Simulation summary

| compound | symmetry | system | theory | result | experiment |
|---|---|---|---|---|---|
| CaCdB₂O₅ | #2 | - | r2SCAN meta-GGA | volume 12 Å³ per atom | - |
| Ag₃Au₅S₄ | #2 | - | r2SCAN+rVV10 | volume 21 Å³ per atom | - |
| RbLiCrO₄ | #159 | - | r2SCAN meta-GGA | density 3.02 g/cm³; energy above competing phases -11 meV/atom; cohesive energy 4.61 eV/atom | - |
| Mn₂ZnGa | #123 | transition: Curie | PBE linear response, Monte Carlo | Curie temperature by linear response 384 K | - |
| RbTlPb₂S₃ | #2 | - | HSE06 hybrid DFT | calculated band gap 2.0 eV | - |
| FeV₂O₆ | #15 | - | r2SCAN+U | formation energy -2.2 eV per atom | FeV2O6 (phase not stated): formation enthalpy = -1899 kJ/mol, or -2.187 eV/atom (298 K) |
| zeta-Nb₂O₅ | - | - | HSE06 hybrid DFT | volume 12 Å³ per atom | volume = 11.91 Å³/atom (diffraction) |
| Zr₃Pd₂Si₃ | #63 | - | GGA-PBE | calculated band gap 0.0 eV | - |